With r2SCAN+rVV10, we obtain for trigonal LiScS2 (P-3m1) a computed band gap of 1.7 eV.

With r2SCAN+rVV10, we obtain for tetragonal BaAl2Te4 (P4/nbm) a computed band gap of 1.9 eV.

With hybrid DFT (HSE06), we obtain for monoclinic Sb2OF4 (Cm) a computed band gap of 5.7 eV.

Calculations on trigonal Sr6N3HI2 (P-3m1) with r2SCAN+rVV10 yield a computed band gap of 2.2 eV.

With hybrid DFT (HSE06), we obtain for cubic LiBH4 (F-43m) a computed band gap of 8.0 eV.

Calculations on tetragonal Hg3Se2Br2 (P-4m2) with r2SCAN+rVV10 yield a computed band gap of 0.3 eV. Experiment gives Hg3Se2Br2 (C2/m) a band gap of 2.22 eV (direct).

Calculations on C54 TiSi2 (Fddd) with DFT (r2SCAN) yield a computed band gap of 0.0 eV. In the lab, it shows a band gap of 0 eV (a metal, no gap).

Calculations on rhombohedral NaGeP (R3m) with hybrid DFT (HSE06) yield a computed band gap of 1.0 eV.

With DD-RSH-CAM with spin-orbit coupling, we obtain for rhombohedral BaSnTe2 (R-3m) a computed band gap of 1.7 eV.

With hybrid DFT (HSE06), we obtain for monoclinic RuP4 (C2/m) a computed band gap of 0.0 eV. Measurements on RuP4 (r, CdP4 type, P21/c) find a band gap of 0.38 eV (powder, 300 to 500 K, thermal gap, twice the resistivity activation energy, resistivity vs temperature).

Calculations on rhombohedral KF3 (R-3m) with hybrid DFT (HSE06) yield a computed band gap of 4.6 eV.

With hybrid DFT (HSE06), we obtain for monoclinic AuSbTe (C2/c) a computed band gap of 0.5 eV.

With hybrid DFT (HSE06), we obtain for NaBP2O7 (Pcca) a computed band gap of 7.8 eV.

Calculations on tetragonal LiBaBi (P4/nmm) with r2SCAN+rVV10 yield a computed band gap of 0.5 eV.

With hybrid DFT (HSE06), we obtain for rhombohedral Rb3TbCl6 (R3) (remark: 4f levels left out) a computed band gap of 6.5 eV.

Calculations on Ag2CdGeS4 (Pna21) with r2SCAN+rVV10 yield a computed band gap of 1.3 eV. As measured, it has a band gap of 2.32 eV (orthorhombic, Pna2_1).